Q: What does MACE-MPA-0+D3(BJ) (machine-learned potential) give for GaAl3O6 (R-3) (biaxial ε∥ = +2%, (0001) plane)?
A: The energy relative to the unstrained cell is 12.14 meV/atom and the mean in-plane stress, positive in tension is 9.932 GPa.

Q: What does DFT-LDA give for Nb2Mo3 (C2/m) ([100] axis strained uniaxially by +2%)?
A: The density of states within about 0.2 eV of the Fermi level is 0.570 states/eV per atom.

Q: What does PBE+D3(BJ) give for ReSSe (P63mc) (remark: without LO-TO splitting)?
A: The highest zone-center phonon frequency is 359 cm⁻¹.

Task: estimate the DFT (PBEsol) result for sodium indate (R-3m) (remark: doubtful).
Answer: hole mass (harmonic mean over directions) 1.447 m_e

Task: estimate the DFT (PBE) result for alpha-gallium mononitride (biaxial ε∥ = +1.6%, (10-10) plane).
Answer: energy relative to the unstrained cell 6.454 meV/atom and mean in-plane stress, positive in tension 5.510 GPa

Q: What does DFT (PBE) give for B2 IrAl (Pm-3m)?
A: The bulk modulus is 237 GPa.

Task: estimate the PET-MAD-S 1.6 (machine-learned potential) result for tellurium (P3121).
Answer: elastic constant C44 22.65 GPa, Poisson's ratio (Hill average) 0.302, longitudinal speed of sound in a polycrystal 2.216 km/s, transverse speed of sound in a polycrystal 1.179 km/s and elastic Debye temperature 118.2 K
Experiment gives it a C44 of 30.94 GPa (trigonal, single crystal, 298 K), a Poisson's ratio of 0.33 (hexagonal), a longitudinal speed of sound of 2610 m/s (hexagonal, 293 K), a transverse speed of sound of 1.41 km/s (polycrystal, 98% dense, ultrasonic pulse-echo) and a Debye temperature of 152 K (calorimetric, low-temperature limit).

Task: estimate the DFT (PBE) result for InAl3P2As2 (Pmm2) (remark: without LO-TO splitting).
Answer: highest zone-center phonon frequency 419 cm⁻¹

Task: estimate the r2SCAN meta-GGA result for φ-AgIn2 ((001) plane strained biaxially by +1.6%, remaining dimensions unchanged) (remark: doubtful: the k-mesh, or the interpolation on it, may be too coarse).
Answer: shortest distance from Ag to its first shell of neighbours 2.870 Å and longest distance from Ag to its first shell of neighbours 3.001 Å

Task: estimate the DFT (PBEsol) result for ScGaN2 (P-4m2) (ε = +4.5% along [100], all other strain components zero).
Answer: mean electron effective mass 0.28 electron masses

Q: What does r2SCAN meta-GGA give for diamond-cubic germanium (Fd-3m)?
A: The volume is 22.9 Å³ per atom.
As measured, it has a volume of 22.64 Å³/atom (298 K, diffraction).

Task: estimate the PET-OMAD-S (machine-learned potential) result for Ga3SbAs2 (P3m1) (remark: without LO-TO splitting).
Answer: highest zone-center phonon frequency 251 cm⁻¹

Task: estimate the DFT (PBE) result for TiMoN2 (P4/mmm).
Answer: volume 9.9 Å³ per atom

Task: estimate the HSE06@PBE result for Ga3AlN4 (P-43m) (biaxial ε∥ = +0.8%, (001) plane).
Answer: theoretical band gap 3.54 eV
As measured, Al0.25Ga0.75N (alloy, amorphous) has an optical gap of 4.1 eV (film, from transmission cutoff near 300 nm, UV-visible transmission).

Q: What does DFT (PBE) give for BaSrAl8 (Cmmm) ([100] axis strained uniaxially by -1.6%)?
A: The theoretical band gap is 0.00 eV.

Task: estimate the r2SCAN meta-GGA result for GeSi3O8 (C2) (biaxial ε∥ = +2%, (001) plane).
Answer: lattice constant a 7.209 Å, lattice constant b 7.200 Å, lattice constant c 6.956 Å, density 2.620 g/cm³, mean distance to the nearest neighbour 1.626 Å and shortest distance from Ge to its first shell of neighbours 1.737 Å

Task: estimate the PBE0@PBE result for GeSi2O6 (C2) ([100] axis strained uniaxially by -3%).
Answer: theoretical smallest direct gap 7.293 eV

Q: What does PET-OMat-S (machine-learned potential) give for magnesium tin nitride (P-6m2)?
A: The elastic constant C44 is 109.5 GPa.

Task: estimate the GW (G0W0@PBE) result for ZnTe (F-43m) (-3% biaxial strain in the (110) plane).
Answer: theoretical band gap 1.98 eV
Measurements on unstrained ZnTe (F-43m) find a band gap of 2.3 eV (bulk).

Q: What does optB88-vdW give for PbGe4 (I-4m2) (+1.2% biaxial strain in the (001) plane)?
A: The volume is 28.5 Å³ per atom.

Q: What does DFT (PBEsol) give for In3Ga2AlN6 (P3m1) ([0001] axis strained uniaxially by +0.5%)?
A: The energy relative to the unstrained cell is 0.271 meV/atom and the uniaxial stress, positive in tension is 1.428 GPa.

Q: What does r2SCAN meta-GGA give for Mg2ZnO3 (P-3m1) (+0.8% uniaxial strain along [1-100])?
A: The hole mass (harmonic mean over directions) is 1.181 m_e, the energy relative to the unstrained cell is 0.490 meV/atom and the uniaxial stress, positive in tension is 2.217 GPa.

Q: What does DFT (PBE) give for RuIr2NiSi8 (Cm)?
A: The density of states within about 0.4 eV of the Fermi level is 0.359 states/eV per atom.

Q: What does DFT-LDA give for HfZr3O8 (R-3m)?
A: The mean electron effective mass is 0.83 electron masses.